First-principles data

LaSH in P-6m2, No. 187 by PBEsol+SOC => calculated minimum vertical band gap 2.272 eV
ordered KSbTe$_{0.5}$Se$_{1.5}$ in P1, No. 1 by SCAN (remark: doubtful: it includes the strain energy of another functional's geometry) => E$_{form}$ -0.7 eV per atom
Mo$_{3}$Pt$_{12}$Al in P4/mmm, No. 123 by OFR2 (remark: doubtful: it includes the strain energy of another functional's geometry) => E$_{form}$ -0.3 eV per atom
Nb2In in Cmcm by HSE06 hybrid DFT => calculated VBM–CBM gap 0.0 eV
Ta$_{2}$TiVO$_{8}$ in Cmmm, No. 65 by HISS => average volume per atom 11 Å^3/atom
Ag2CdGeSe3Te in Cm, +0.5% uniaxial strain along [100] by HSE06 hybrid DFT => average volume per atom 28 Å^3/atom
Ca$_{3}$Ir$_{2}$O$_{6}$ in R-3c, No. 167, in the Ca$_{3}$Co$_{2}$O$_{6}$ lattice by DFT (PBEsol) => electronic DOS in a window of about ±0.4 eV centered on the Fermi energy 0.417 states/eV per atom, spin polarization around the Fermi energy 25.20 %, maximum spin magnetic moment on a single atom 0.370 μB
UCu2P2O10 in C2/m, +3% biaxial strain in the (010) plane by HSE06 hybrid DFT => calculated VBM–CBM gap 3.8 eV
In$_{2}$Si$_{2}$O$_{7}$ in P2$_{1}$/m, No. 11, under uniaxial strain of +1.5% in the [100] direction by r²SCAN+D4 (remark: doubtful) => hole effective mass m$_{h}$* harmonically averaged over directions 3.758 m_e
Y$_{2}$ScTiO$_{6}$ in R-3, No. 148 by B1WC => strong-absorption onset (α = 10 μm⁻¹) 2.255 eV, optical reflectivity at a wavelength of 589 nm 18.66 %, 589 nm refractive index 2.520, 589 nm extinction coefficient 0.045, 193 nm refractive index 2.663, 193 nm extinction coefficient 0.323
OsAl$_{2}$B$_{2}$ in P4/mbm, No. 127, in the FeAl$_{2}$B$_{2}$ lattice by PBEsol+SOC => electronic DOS in a window of about ±0.2 eV centered on the Fermi energy 0.242 states/eV per atom
CaO, under uniaxial strain of -1.2% in the [110] direction by HSE06 hybrid DFT => calculated VBM–CBM gap 5.3 eV; vs expt.: unstrained CaO (Fm-3m): band gap = 6.9 eV (direct, from optical data)
TaCoNi$_{2}$Si$_{5}$ in Imm2, No. 44 by SOGGA11 => electronic DOS in a window of about ±0.2 eV centered on the Fermi energy 0.350 states/eV per atom
MgHfF$_{6}$ in P-31c, No. 163 by SevenNet-0 (machine-learned potential) => E$_{form}$ -3.7 eV per atom
Hf$_{7}$Te in Fm-3m, No. 225 by AM05 => electronic DOS in a window of about ±0.2 eV centered on the Fermi energy 1.195 states/eV per atom
Sr$_{2}$CoAsO$_{6}$ in I4/m, No. 87 by DFT (PBEsol) (remark: not the ground state) => electronic DOS in a window of about ±0.2 eV centered on the Fermi energy 0.512 states/eV per atom, spin polarization around the Fermi energy -83.14 %, maximum spin magnetic moment on a single atom 2.813 μB
ordered Rb$_{0.5}$Na$_{0.5}$PbSb$_{0.25}$As$_{0.75}$ in Cm, No. 8, (001) in-plane biaxial strain of -1% by HSE06 hybrid DFT (remark: doubtful) => conduction-band effective mass 0.24 m_e
ordered Mg$_{0.75}$Hg$_{0.25}$S in Pmm2, No. 25 by HSE06 hybrid DFT => average volume per atom 23 Å^3/atom
La$_{2}$Li$_{3}$AlGe$_{4}$ in P-4m2, No. 115 by PET-OMat-S (machine-learned potential) => lowest ω$_{opt}$(Γ) (< 0 if imaginary) -80.40 1/cm
HfTiPtS$_{6}$ in Cm, No. 8, in the HfZrPtS$_{6}$ lattice by BEEF-vdW => calculated VBM–CBM gap 0.8 eV
Co$_{3}$Cu$_{5}$ in Pmm2, No. 25 by SevenNet-0 (machine-learned potential) => K$_{0}$ 147 GPa
Zr$_{4}$CuIn$_{3}$ in P4/mmm, No. 123 by optPBE-vdW => E$_{form}$ -0.3 eV per atom
La3Pd4Zn4 in Immm by optB88-vdW => electronic DOS in a window of about ±0.4 eV centered on the Fermi energy 0.547 states/eV per atom
Hf$_{2}$MoSiC$_{4}$ in P3m1, No. 156 by HSE06 hybrid DFT (remark: doubtful: it includes the strain energy of another functional's geometry) => E$_{form}$ 0.0 eV per atom
VCr$_{5}$ in Cmmm, No. 65 by PET-OMat-S (machine-learned potential) => lowest ω$_{opt}$(Γ) (< 0 if imaginary) 181.4 1/cm
TiSe3 in Cmcm, +1.2% biaxial strain in the (010) plane by rev-vdW-DF2 => electronic DOS in a window of about ±0.2 eV centered on the Fermi energy 0.213 states/eV per atom, E$_{strained}$ − E$_{unstrained}$ 1.712 meV atom⁻¹, average in-plane stress (σ$_{xx}$ + σ$_{yy}$)/2 (tensile > 0) 1.196 GPa
PbZnS$_{2}$ in I-42d, No. 122 by r²SCAN0 => calculated VBM–CBM gap 2.8 eV
BaRh3Pb2 in P6/mmm by r2SCAN meta-GGA => average volume per atom 22 Å^3/atom
Nb4Ga3 in I4/mmm by r2SCAN meta-GGA => mass density 8.047 g cm⁻³, mean nearest-neighbour distance 2.798 Å, lattice parameter a 3.457 Å, lattice constant c 20.05 Å, ⟨d⟩ from the Ga site to its 10 NNs 2.844 Å
Cu4Al3 in R3 by DFT (PBEsol) => E$_{form}$ -0.1 eV per atom
MoO$_{3}$-II, -1.5% biaxial (001) strain at constant perpendicular cell length by M06 => calculated minimum vertical band gap 4.837 eV, median of the optical transition energies 8.187 eV; vs expt.: MoO3 (orthorhombic alpha-MoO3, Pnma): smallest direct gap = 3.2 eV (nanostructure, diffuse reflectance spectroscopy)
GaS in R-3m, No. 166 by r²SCAN+rVV10 => hole effective mass m$_{h}$* harmonically averaged over directions 0.512 m_e